Sb2Ga2S5Se (C2) was studied in HSE06, where its calculated band gap equals 1.99 eV.

Within evGW@r2SCAN, Sb2SnSe5 (P1) (-2.4% biaxial strain in the (001) plane, other dimensions held) is found to have a calculated band gap of 2.41 eV.

Si2CGe (P3m1) (+0.8% biaxial strain in the (0001) plane) was studied in vdW-DF3-opt1, where its calculated band gap equals 0.00 eV.

Within PBEsol, YCuGa2Al4 (P4/mmm) is found to have a calculated band gap of 0.00 eV.

Within HSE06, ScAgZn2 (F-43m) is found to have a calculated band gap of 0.00 eV.

Within WC, MoV2B6 (P6/mmm) is found to have a calculated band gap of 0.00 eV.

ZnZr6Sn (P-6m2) was studied in r²SCAN, where its calculated band gap equals 0.00 eV.

Within DD-RSH-CAM, RbKAuAs (Ama2) (at 3 GPa) is found to have a calculated band gap of 1.99 eV.

Within HSE06+D3(BJ), CdI2-type stannic selenide (-1.5% biaxial strain in the (0001) plane) is found to have a calculated band gap of 1.24 eV. As measured, unstrained SnSe2 (1T layered hexagonal (trigonal), P-3m1) has a band gap of 1.0 eV (optical absorption).

Within TASK, Hg2Mg2Se3Te (P-4m2) is found to have a calculated band gap of 1.22 eV.

Within HSE06, InAl2NAs2 (I-4m2) (+2% biaxial strain in the (001) plane) is found to have a calculated band gap of 0.60 eV.

GeSi9 (I-4) was studied in HSE06, where its calculated band gap equals 1.14 eV.

TaNbSSe3 (P3m1) was studied in r2SCAN+D3(BJ), where its calculated band gap equals 0.00 eV.

Within PBEsol+DMFT, MgHfPd2 (P4/mmm) is found to have a calculated band gap of 0.00 eV.

Within HSE12+SOC, Cd3Zn2Se2Te3 (Imm2) (-2% biaxial strain in the (010) plane) is found to have a calculated band gap of 1.51 eV.

Within HSE06, Ag2MgGeTe4 (I-4) is found to have a calculated band gap of 1.15 eV.

Within PBEsol, YSc2InN4 (P4/mmm) is found to have a calculated band gap of 0.34 eV.

Ru2CoAl3 (Cmmm) was studied in HSE06, where its calculated band gap equals 0.00 eV.

Ga3B3As4Sb2 (P3m1) (on the lattice of Al3B3As4Sb2) was studied in HSE06 (remark: doubtful), where its calculated band gap equals 0.40 eV.

rock-salt AgBr (Fm-3m) was studied in DSH, where its calculated band gap equals 2.92 eV. In the lab, it shows a band gap of 2.68 eV (4.2 K, analysis of the indirect optical absorption edge).

Within WC, NbPt5 (P2/m) is found to have a calculated band gap of 0.00 eV.

InGaAl4P2As4 (Cm) was studied in HISS+SOC, where its calculated band gap equals 2.35 eV.

Within OFR2, antifluorite dilithium oxide is found to have a calculated band gap of 5.16 eV. Experiment gives it a band gap of 8.0 eV.

Within r²SCAN, CsCuTe (P21/m) is found to have a calculated band gap of 1.77 eV.

trigonal caesium bismuth bromide (+1.5% biaxial strain in the (0001) plane) was studied in DD-r2SCANH, where its calculated band gap equals 4.37 eV. Experimentally, Cs3Bi2Br9 (P-3m1) has a band gap of 2.54 eV (undoped).

TiMoCu6 (P4/mmm) was studied in r²SCAN, where its calculated band gap equals 0.00 eV.

ScSb3Se4TeS (Pm) was studied in HSE06+D3(BJ), where its calculated band gap equals 0.53 eV.

CdZn3Se2Te2 (P3m1) was studied in evGW0@r2SCAN, where its calculated band gap equals 1.08 eV.

MoN2F4 (P-1) (+1.6% uniaxial strain along [100]) was studied in HISS, where its calculated band gap equals 3.38 eV.

Within HSE06, ScGaSe2Te (Imm2) (remark: doubtful) is found to have a calculated band gap of 0.29 eV.

CaNi4S8 (R-3m) was studied in HSE06, where its calculated band gap equals 0.00 eV.

Within MS-PBEl, Ba4Ag3AuSb4 (C2) is found to have a calculated band gap of 0.00 eV.